Calculated properties

formula  symmetry  system  method  remark  result  experiment
hexagonal ordered CdS0.5Se0.5  P-6m2  -  DFT-r2SCAN  without LO-TO splitting  highest-frequency Γ mode without LO–TO splitting 219 cm^-1  -
trigonal caesium bismuth bromide  P-3m1  ε = +4.5% along [1-100], all other strain components zero  DFT-PBEsol  -  mean nearest-neighbor separation 3.032 Å; minimum distance from Cs to its nearest neighbors 3.845 Å; largest Cs–ligand distance in the first coordination shell 4.219 Å  -
cubic CuPtSb  F-43m  -  DFT-PBE  -  crystal density 10.86 g/cm^3; mean nearest-neighbor separation 2.663 Å; unit-cell edge length a 6.151 Å; ⟨dNN⟩ (Cu site, 4-fold coordination) 2.663 Å  -
RbGaO2  Fd-3m  +2% biaxial strain in the (001) plane, other dimensions held  DFT-PBEsol  -  strain energy 7.060 meV per atom  -
ScBCO  -  2D form  DFT-PBEsol  doubtful  CBM depth below vacuum 4.23 eV  -
Ba2ZrSnO6  P4/mmm  +3% uniaxial strain along [001]  rigid-ion Morse (force field)  -  strain energy 9.929 meV per atom; applied uniaxial stress (σ > 0 for tension) 7.020 GPa  -
CuPt-ordered Ga2PAs  R3m  -  DFT-PBEsol  -  average volume per atom 21.7 Å³ per atom  -
TaNbP2  P-6m2  -  DFT-PBE  -  crystal density 8.729 g/cm^3; mean nearest-neighbor separation 2.543 Å; unit-cell edge length a 3.324 Å; length of lattice vector c 6.675 Å; ⟨dNN⟩ (P site, 6-fold coordination) 2.543 Å  -
TlAu7O4  C2/m  -  SevenNet-l3i5 (machine-learned potential)  without LO-TO splitting  highest-frequency Γ mode without LO–TO splitting 598 cm^-1  -
tetragonal MnFe2Ni9  P4/mmm  -0.8% (001) biaxial strain  MEAM (force field)  -  strain energy 1.206 meV per atom; average in-plane stress (tensile positive) -2.174 GPa  -
hexagonal La3Ag3Si2Ge  P-6  +1% (0001) biaxial strain, out-of-plane dimension fixed  DFT-r2SCAN  -  mean nearest-neighbor separation 2.934 Å; minimum distance from Si to its nearest neighbors 2.848 Å; largest Si–ligand distance in the first coordination shell 3.143 Å  -
anatase (titanium(IV) oxide)  -  -3% (100) biaxial strain, out-of-plane dimension fixed  DFT-PBEsol  without LO-TO splitting  highest-frequency Γ mode without LO–TO splitting 708 cm^-1  unstrained TiO2 (anatase, I41/amd): highest zone-centre phonon = 639 cm⁻¹ (powder, Raman)
hexagonal Ti12In2TlSn  P-6m2  +0.75% [0001] uniaxial strain  DFT-PBE  -  density of states N(E) averaged over approximately EF ± 0.4 eV 1.187 states/eV per atom  -
rhombohedral ordered Cd0.2Hg0.8S  R3m  -  PET-MAD-S 1.6 (machine-learned potential)  -  formation energy from the elements -0.35 eV per atom  -
Cd2ZnTe3  I-4m2  -  DFT-PBEsol  -  C13 37.50 GPa; C33 58.60 GPa; C44 23.01 GPa; ν (Hill average) 0.332; polycrystalline longitudinal sound velocity 3.382 km/s; speed of sound (shear waves, polycrystal) 1.696 km/s  -
trigonal LiCuAl2  P-3m1  with the lattice vectors of PdCuAl2  DFT-PBEsol  -  mean nearest-neighbor separation 2.460 Å; ⟨dNN⟩ (Li site, 8-fold coordination) 2.628 Å  -
trigonal ordered AlTe0.25Se0.25S0.5  P3m1  -  PBE+D3  -  computed band gap Eg 0.59 eV  -
hafnium(IV) selenide  -  2D form  rVV10  -  CBM depth below vacuum 5.04 eV  -
ordered Sn0.5Ge0.5SSe  -  2D form, uniaxial strain εxx = -2%, x ∥ shortest lattice vector  WC  -  strain energy 3.607 meV per atom; uniaxial membrane stress (negative in compression) -1.498 N/m  -
monoclinic HfMo2Cr  P2/m  -  rSCAN  -  density of states N(E) averaged over approximately EF ± 0.2 eV 0.823 states/eV per atom; average vF 4.554 10⁵ m/s  -
ZnHgS2  P4/mmm  -  DFT-PBE  -  formation energy from the elements -0.17 eV per atom  -
tetragonal LaScAl2O6  I-42m  at p = 1.5 GPa  HSEsol  -  computed band gap Eg 4.61 eV  -
WHfCAl  R3m  -  DFT-r2SCAN  doubtful: it includes the strain energy of another functional's geometry  formation energy from the elements -0.36 eV per atom  -
WMoAl10  P312  -  DFT-PBEsol  -  unit-cell edge length a 4.883 Å; length of lattice vector c 8.833 Å; crystal density 5.004 g/cm^3; mean nearest-neighbor separation 2.738 Å; minimum distance from Al to its nearest neighbors 2.732 Å; largest Al–ligand distance in the first coordination shell 2.864 Å  -
orthorhombic Fe2PtPdNi4  Pmmm  -  DFT-PBEsol  -  unit-cell edge length a 3.612 Å; cell parameter along the b axis 3.628 Å; length of lattice vector c 7.249 Å; crystal density 11.33 g/cm^3; mean nearest-neighbor separation 2.557 Å  -
trigonal ordered Ga0.5Al0.5N  P3m1  -2.4% (0001) biaxial strain  HSE06@PBE  -  computed band gap Eg 3.94 eV  -
monoclinic IrPd2Au3  C2/m  -0.8% (100) biaxial strain  BLYP  -  density of states N(E) averaged over approximately EF ± 0.2 eV 0.978 states/eV per atom; average in-plane stress (tensile positive) -1.392 GPa  -
germanium(II) sulfide  -  2D form  DFT-r2SCAN  -  CBM depth below vacuum 3.28 eV  -
tetragonal WMoAgAl5  P4/mmm  +3.6% (100) biaxial strain, out-of-plane dimension fixed  PET-MAD-S 1.6 (machine-learned potential)  -  strain energy 35.37 meV per atom; average in-plane stress (tensile positive) 9.689 GPa  -
zinc-blende CdS  F-43m  -  Stillinger-Weber (force field)  -  average volume per atom 24.8 Å³ per atom  volume = 24.81 Å³/atom (diffraction)
orthorhombic MoNb5N6  Cmmm  -  SevenNet-0 (machine-learned potential)  -  average volume per atom 11.0 Å³ per atom  -
α-chromium sesquioxide  -  +1% (10-10) biaxial strain  rigid-ion Morse (force field)  -  strain energy 2.409 meV per atom; average in-plane stress (tensile positive) 3.913 GPa  -